According to PET-MAD-S 1.6 (machine-learned potential), Hf4Zr4Mo3WIr4 [P-43m] has a modulus of rigidity (Hill average) of 68.93 GPa, an E_Hill of 180.6 GPa, a maximum zone-centre vibrational frequency of the computational cell of 221.4 cm^-1, a ΔH_mix relative to HfZrMoIr (F-43m) and HfZrWIr (F-43m) of 0.599 meV/atom, a ν_VRH of 0.310 and a longitudinal acoustic velocity (polycrystalline average) of 4.302 km/s.

According to LDA, the (110) facet of Ni5Ga4Al intermetallic [P4/mmm] (4.1 Å film) has a WF of 5.0 eV.

According to SCAN+rVV10, a substitutional bromine impurity at the boron site in hexagonal NbB2 (6.25% Br) has an electronic density of states near the Fermi level (within about 0.4 eV) of 0.333 states/eV per atom.

According to rVV10, a substitutional bromine impurity at the tellurium site in SbTeI [C2/m] (1 in 12) has a computed largest E_g near the Fermi energy of 0.601 eV and a computed HOMO-LUMO energy gap ΔE_HL of 0.000 eV. When undoped SbTeI (phase not stated) is measured, the optical gap is 1.25 eV (along c, light polarised E parallel to c).

At the N12 level, Ta2RuCo2Ni3 [Amm2] (remark: doubtful) shows a formation energy per atom of -0.3 eV atom⁻¹.

According to PET-MAD-S 1.6 (machine-learned potential), the (11-20) surface of Ti4C2SbP [P-6m2] (7.9 Å film) has a surface energy σ of 2.2 J/m^2.

According to HSE06, the (11-20) facet of BaZrPd2Sb2 (barium zirconium palladium antimonide) [P-3m1] (9.1 Å film) has an electron affinity (EA) of 3.4 eV.

At the BEEF-vdW level, AgAu3Cu2Ga4 [Amm2] (remark: doubtful: it includes the strain energy of another functional's geometry) shows a ΔH_mix relative to Ag2CuGa2 (I4mm) and Au2CuGa2 (I4mm) of -4.403 meV/atom.

At the PBEsol level, a thin (100)-oriented layer of VGeSb (about 7 Å thick (on the ordered crystal's own axes), with Ta for the outermost V) shows a WF of 4.4 eV.

At the HISS level, the (110) facet of La2H5 (lanthanum hydride) [I4_1/amd] (3.9 Å film) shows a WF of 1.8 eV.

At the HSE06 level, NiPt [P2/m] (remark: doubtful: it includes the strain energy of another functional's geometry) shows a formation energy per atom of -0.3 eV atom⁻¹. In the lab, NiPt (P4/mmm) shows a formation enthalpy of -19 kJ/mol (298 K, calorimetry).

According to r2SCAN+SOC, a substitutional titanium impurity at the scandium site in Sc4C3 (scandium carbide) [I-43d] (1 in 32) has an energy of substitution of 0.5 eV.

According to LDA, Ga2SeS [R3m] (remark: doubtful) has an electron band mass of 0.34 m_0.

According to r²SCAN, the (010) facet of W7Ag intermetallic [Cmmm] (11.1 Å film) has a computed bandgap of 0.0 eV.

At the HSE06 level, a substitutional bismuth impurity at the aluminum site in Al6Ge5 (aluminum germanide) [R-3c] (8.33% Bi) shows a computed HOMO-LUMO energy gap ΔE_HL of 0.079 eV.

At the PBEsol level, the (100) surface of Cd3Zn2Te5 [I-4m2] (4.5 Å film) shows a valence band maximum below the vacuum level of 5.3 eV.